First-principles data

[GFN1-xTB (tight binding)] Ga2AlAs3 in Cc: arithmetic mean of the Voigt and Reuss shear moduli = 27.98 GPa, Young's modulus (Voigt–Reuss–Hill average) = 72.54 GPa, maximum phonon frequency at Γ (simulation cell) = 327.4 1/cm, energy relative to the Imm2 ordering = -0.087 meV/atom
[PET-OMat-S (machine-learned potential)] Sc2InBN4 in P2/m: arithmetic mean of the Voigt and Reuss shear moduli = 47.49 GPa, Young's modulus (Voigt–Reuss–Hill average) = 122.5 GPa
[PET-OMat-S (machine-learned potential)] TaNiSi2 in Pmm2: arithmetic mean of the Voigt and Reuss shear moduli = 49.02 GPa, Young's modulus (Voigt–Reuss–Hill average) = 133.7 GPa
[PET-OMAD-S+D3(BJ) (machine-learned potential)] rhombohedral ZrSn3S8 in #166: arithmetic mean of the Voigt and Reuss shear moduli = 27.99 GPa, Young's modulus (Voigt–Reuss–Hill average) = 69.50 GPa, C11 = 89.92 GPa, C12 = 26.92 GPa, C13 = 20.22 GPa, C33 = 89.42 GPa
[GGA-PBE] rhombohedral LiBiO3 (lithium bismuthate) in #167: arithmetic mean of the Voigt and Reuss shear moduli = 61.89 GPa, Young's modulus (Voigt–Reuss–Hill average) = 155.3 GPa, C11 = 192.0 GPa, C12 = 67.64 GPa, C13 = 70.01 GPa
[PET-OMAD-S (machine-learned potential)] tetragonal InBP2 in #115: arithmetic mean of the Voigt and Reuss shear moduli = 55.11 GPa, Young's modulus (Voigt–Reuss–Hill average) = 139.6 GPa, C11 = 169.0 GPa, C12 = 56.02 GPa, C13 = 64.97 GPa, C33 = 191.4 GPa
[MACE-MPA-0 (machine-learned potential)] PdCd2Al in Pm: arithmetic mean of the Voigt and Reuss shear moduli = 20.50 GPa, Young's modulus (Voigt–Reuss–Hill average) = 54.77 GPa, Poisson's ratio νH in the Hill approximation = 0.336, aggregate compressional wave velocity VP = 3.284 km s⁻¹, transverse wave speed cT in a polycrystalline solid = 1.633 km s⁻¹, Debye temperature derived from elastic moduli = 203.2 K
[MACE-MPA-0 (machine-learned potential)] half-Heusler ScPdSb in #216: arithmetic mean of the Voigt and Reuss shear moduli = 35.21 GPa, Young's modulus (Voigt–Reuss–Hill average) = 94.13 GPa, C11 = 127.8 GPa, C12 = 80.23 GPa, C44 = 45.81 GPa, Poisson's ratio νH in the Hill approximation = 0.337
[MACE-MPA-0+D3(BJ) (machine-learned potential)] rhombohedral YLuO3 in #155: arithmetic mean of the Voigt and Reuss shear moduli = 69.56 GPa, Young's modulus (Voigt–Reuss–Hill average) = 180.6 GPa, C11 = 270.4 GPa, C12 = 134.6 GPa, C13 = 93.01 GPa, C33 = 193.9 GPa
[SevenNet-0 (machine-learned potential)] rhombohedral La2PbHfO6 in #148: arithmetic mean of the Voigt and Reuss shear moduli = 37.60 GPa, Young's modulus (Voigt–Reuss–Hill average) = 98.03 GPa, C11 = 181.1 GPa, C12 = 100.1 GPa, C13 = 34.33 GPa, C33 = 105.6 GPa
[PET-OMat-S (machine-learned potential)] trigonal Pt4CoAl3 in #156: arithmetic mean of the Voigt and Reuss shear moduli = 52.15 GPa, Young's modulus (Voigt–Reuss–Hill average) = 142.0 GPa, C11 = 213.4 GPa, C12 = 130.6 GPa, C13 = 138.1 GPa, C33 = 323.3 GPa
[GGA-PBEsol] B1 lead sulphide: arithmetic mean of the Voigt and Reuss shear moduli = 32.93 GPa, Young's modulus (Voigt–Reuss–Hill average) = 83.58 GPa, C11 = 149.8 GPa, C12 = 15.51 GPa, C44 = 19.54 GPa, Poisson's ratio νH in the Hill approximation = 0.269; vs lab value: shear modulus = 27.9 GPa (isotropic average of measured elastic constants), Young's modulus = 70.2 GPa (300 K, ultrasonic pulse-echo), C11 = 127 GPa (galena, single crystal, 298 K), C12 = 28.9 GPa (galena, 298 K), C44 = 25 GPa (single crystal), Poisson's ratio = 0.28 (galena, isotropic mean value for mineral)